First-principles data

Within DFT-PBEsol, ordered YIn0.5Al0.5N2 (P3m1) is found to have a lowest optical phonon at the zone centre (negative if imaginary) of 66.35 cm⁻¹. Within DFT-PBEsol, cinnabar mercury telluride (P3_121) (P = 4 GPa) is found to have a lowest optical phonon at the zone centre (negative if imaginary) of 34.06 cm⁻¹. InAuO (P4/mmm) was studied in DFT-PBEsol, where its lowest optical phonon at the zone centre (negative if imaginary) equals -49.07 cm⁻¹. Au3Pd3Sn2 (Pm) was studied in PET-OMat-S (machine-learned potential), where its lowest optical phonon at the zone centre (negative if imaginary) equals 25.63 cm⁻¹. YAlN2 (P4/mmm) was studied in PW91, where its lowest optical phonon at the zone centre (negative if imaginary) equals -308.5 cm⁻¹. CdTeMoO6 (P-42_1m) ((001) in-plane biaxial strain of +1.2%) was studied in PBE+D3(BJ), where its lowest optical phonon at the zone centre (negative if imaginary) equals 47.50 cm⁻¹, its mean electronic relative permittivity equals 4.828, its long-wavelength refractive index (mean over directions) equals 2.197 and its birefringence (extraordinary less ordinary index) equals -0.243. In the lab, unstrained CdTeMoO6 (P-421m) shows a size of the birefringence of 0.2219 (at 1546.7 nm, optically negative, ordinary less extraordinary index). Within MACE-MPA-0 (machine-learned potential), YScAlN3 (P3m1) ((0001)-plane biaxial strain: +1.5%, cell clamped out of plane) is found to have a lowest optical phonon at the zone centre (negative if imaginary) of 123.5 cm⁻¹. dhcp aluminum (P6_3/mmc) ((0001) in-plane biaxial strain of +3%) was studied in revPBE, where its lowest optical phonon at the zone centre (negative if imaginary) equals 86.99 cm⁻¹. Within DFT-PBE, WGe (P-6m2) is found to have a lowest optical phonon at the zone centre (negative if imaginary) of 212.3 cm⁻¹. SiGe (P3m1) (+3.6% uniaxial strain along [11-20]) was studied in Tersoff (force field), where its lowest optical phonon at the zone centre (negative if imaginary) equals 76.01 cm⁻¹. Within DFT-PBE, La2RuAlO6 (P4/mmm) is found to have a lowest optical phonon at the zone centre (negative if imaginary) of -112.9 cm⁻¹. Ca2TeO5 (C2/c) was studied in SevenNet-0 (machine-learned potential), where its lowest optical phonon at the zone centre (negative if imaginary) equals 75.43 cm⁻¹.